Calculations on monoclinic manganese zinc antimonide MnZnSb (P21/m) with r2SCAN+rVV10 yield a largest atomic moment of 3.60 μB, a magnetisation of 0.00 T, a size of the spin polarisation at Fermi level of 0.0 % and a lead of parallel spins over the best other order of -12 meV per magnetic atom. With r²SCAN, we obtain for monoclinic strontium hafnium titanium oxide Sr2HfTiO6 (Pc) a density of 6.43 g/cm³, an energy above competing phases of 11 meV/atom and a cohesive energy of 6.71 eV/atom. Calculations on tetragonal Ho2Pd2Pb intermetallic (P4/mbm) with r²SCAN yield a formation energy of -0.92 eV/atom. Calculations on orthorhombic manganese platinum silicide MnPtSi (Pnma) with r²SCAN yield a net magnetic moment of 1.17 μB/atom. Experiment gives it a saturation moment per atom of 0.9667 μB (powder, in a saturating field, 1.8 K, SQUID magnetometry). Calculations on orthorhombic calcium chromium fluoride Ca2CrF6 (Cmmm) with GGA-PBE yield a calculated band gap of 2.28 eV. Calculations on rhombohedral cesium bismuth telluride CsBiTe2 (R-3m) with HSE yield a calculated least direct gap of 1.85 eV. With r²SCAN, we obtain for MnPd(CN)2 (R-3m) a formation energy of 0.12 eV/atom. Calculations on tetragonal KLa(CO3)2 (I-42d) with r²SCAN yield a formation energy of -2.24 eV/atom.